Computed values

* tetragonal Cl5MoORb2 (I4mm): r²SCAN calculated electronic band gap 1.4 eV
* hexagonal MoSe6W2 (P-6m2), at 2 gigapascals: r²SCAN+D3(BJ) reciprocal of the direction-averaged inverse hole effective mass 0.841 m₀
* Ti4RuRh (P4/mmm): HSE06 (remark: doubtful: it includes the strain energy of another functional's geometry) formation energy from the elements -0.7 eV per atom
* cubic O6Rb2RuSc (Fm-3m): MACE-MPA-0 (machine-learned potential) (remark: without LO-TO splitting) highest-frequency Γ mode without LO–TO splitting 705 1/cm
* Hg4Se3S (P-1): r²SCAN+D4 strong-absorption onset (α = 10 μm⁻¹) 2.586 eV, refractive index at a wavelength of 589 nm 3.425, extinction coefficient at 589 nm 0.183, refractive index at a wavelength of 193 nm 1.156, extinction coefficient at 193 nm 1.947
* tetragonal MgNi2Ta (P4/mmm): RPA@r²SCAN formation energy from the elements -0.2 eV per atom
* rhombohedral AsCsNa2 (R-3m): GGA-PBEsol Voigt–Reuss–Hill shear modulus 9.49 GPa, Hill-averaged Young's modulus 22.85 GPa, elastic modulus C11 46.64 GPa, elastic modulus C12 11.24 GPa, elastic modulus C13 1.63 GPa, elastic modulus C33 14.68 GPa
* tetragonal C2Hf3 (P4/mbm): MS1 (remark: doubtful) electronic DOS in a window of about ±0.2 eV centered on the Fermi energy 0.574 states/eV per atom
* rhombohedral Nb2V3 (R-3m): LDA electronic DOS in a window of about ±0.2 eV centered on the Fermi energy 1.702 states/eV per atom
* Hf2ZrSn2Se10 (P-3m1): r²SCAN+D3(BJ) a-axis lattice constant 3.784 Å, unit-cell parameter c 31.06 Å, calculated density 6.359 g/cm^3, mean NN distance 2.686 Å
* orthorhombic Nb3P4 (Immm): OFR2 volume 15 Å³/atom
* orthorhombic dinickel nitride (Pbcn): LDA electronic DOS in a window of about ±0.4 eV centered on the Fermi energy 0.922 states/eV per atom
* Na2TaVS4 (P-6m2): SCAN calculated electronic band gap 0.2 eV
* GaAl4BP6 (Cm), +3% uniaxial strain along [010]: r²SCAN reciprocal of the direction-averaged inverse hole effective mass 0.444 m₀, E_strain 7.433 meV/atom, uniaxial stress σ (positive in tension) 4.149 GPa
* orthorhombic chromium(III) vanadate (Cmmm): rSCAN (remark: doubtful) net magnetic moment μ 0.5 μ_B/atom
* wurtzstannite CZGeS, +1.6% axial strain along [010] at fixed cross-section: HSEsol calculated minimum vertical band gap 1.692 eV; vs observed: unstrained Cu2ZnGeS4 (Pmn21): smallest direct gap 2.38 eV (300 K, electrolyte electroreflectance)